Computed values

r²SCAN gives tetragonal Ag2HgS4Sn in I-42m (-0.5% uniaxial deformation along [001]) a V/N of 24.7 Å^3/atom.
LDA+U predicts that trigonal palladium(IV) oxide (PdO2) in P-3m1 has a V/N of 10.5 Å^3/atom.
PET-OMat-S (machine-learned potential) predicts that orthorhombic AsBi3Nb3Ta in Pmm2 has a V/N of 22.1 Å^3/atom.
WC gives cubic AlCaZn in F-43m a V/N of 23.1 Å^3/atom.
HSE03 predicts that rhombohedral AlBiLaO6Sc in R3 has a V/N of 12.1 Å^3/atom.
HSE06 gives Cs2Ga2Bi2O in C2/m a V/N of 32.7 Å^3/atom.
GGA-PBEsol predicts that orthorhombic barium trisulfide (BaS3) in Aea2 (+1.2% uniaxial deformation along [010]) has a V/N of 27.1 Å^3/atom. In the lab, unstrained BaS3 (P21212) shows a volume of 24.16 Å³/atom (diffraction).
vdW-DF2 predicts that tetragonal Au5GaSb in P4/mmm has a V/N of 22.5 Å^3/atom.
OFR2 predicts that tetragonal BCuInRh2 in P4/mmm has a V/N of 13.4 Å^3/atom.
r2SCAN+SOC gives rhombohedral diindium sulfide (In2S) in R-3m a V/N of 25.2 Å^3/atom.
r²SCAN gives tetragonal Mg2SeTe in I-42d a V/N of 29.7 Å^3/atom.
GGA-PBEsol predicts that trigonal GeKSb in P3m1 has a V/N of 31.2 Å^3/atom.
GGA-PBEsol predicts that AuIn in I41/amd has a V/N of 19.8 Å^3/atom.
LDA predicts that B19 MoRh has a V/N of 14.0 Å^3/atom.
HSEsol predicts that monoclinic La6P2SSe3 in C2 has a V/N of 26.7 Å^3/atom.
LDA predicts that γ-indium(II) selenide in R3m (-0.8% uniaxial deformation along [11-20]) has a V/N of 28.1 Å^3/atom.